LDA gives an atomically thin sheet of PbCdSn2S4 (space group Pm, monoclinic) (1-layer slab) (remark: doubtful: it includes the strain energy of another functional's geometry) a formation energy of -0.47 eV per atom.
rVV10 gives a sheet of NbMo3S8 (space group Cm) (2 layers) a calculated band gap of 0.00 eV.
RS-DDH gives Au at the Ni position in Mg2NiO4 (space group Imma, orthorhombic) (1/8 substitution) a net spin moment of the cell of 1 μB and a largest spin moment on one atom of 0.656 μB.
BEEF-vdW gives an atomically thin sheet of Sn2S3 (space group P21/m, monoclinic) (1-layer slab) an ionization energy of 6.00 eV. As measured, Sn2S3 (Pnma) has an ionisation energy of 4.66 eV (single crystal, XPS valence band edge and secondary electron cutoff).
HSE06 gives a neutral Al vacancy defect (12-fold site) in PtAl3 (space group Cmcm, orthorhombic) (32-atom simulation cell) a density of states within about 0.4 eV of the Fermi level of 0.254 states/eV per atom.
r2SCAN+rVV10 gives N at the O position (site 1 of 2) in Mn2InTaO6 (space group R3, rhombohedral) (1/24 substitution) a net spin moment of the cell of 1 μB and a largest spin moment on one atom of 4.300 μB.
vdW-DF3-opt2 predicts that Co at the Ni position (5-fold site) in SrNi2Ga2 (space group Cmme, orthorhombic) (1/12 substitution) has a density of states within about 0.4 eV of the Fermi level of 0.630 states/eV per atom.
PET-MAD-S 1.6 (machine-learned potential) gives Ag2GaBS4 (space group I-4) a volume of 18.8 Å³ per atom.
HSE06 predicts that Cu3Al4 (space group R3m, rhombohedral) has a density of states within about 0.2 eV of the Fermi level of 0.252 states/eV per atom.
PBEsol+D3(BJ) predicts that a sheet of MgI2 (space group P3m1) (1 layer) has a hole mass (harmonic mean over directions) of 0.935 m_e.
HSE06 gives ZrTiMo2C4 (0 1 0) (space group C2/m, monoclinic) (7.7-Å-thick slab) a density of states within about 0.2 eV of the Fermi level of 0.384 states/eV per atom.
PBEsol gives CoCuSn4 (space group P4/mmm, tetragonal) a bulk modulus of 89 GPa.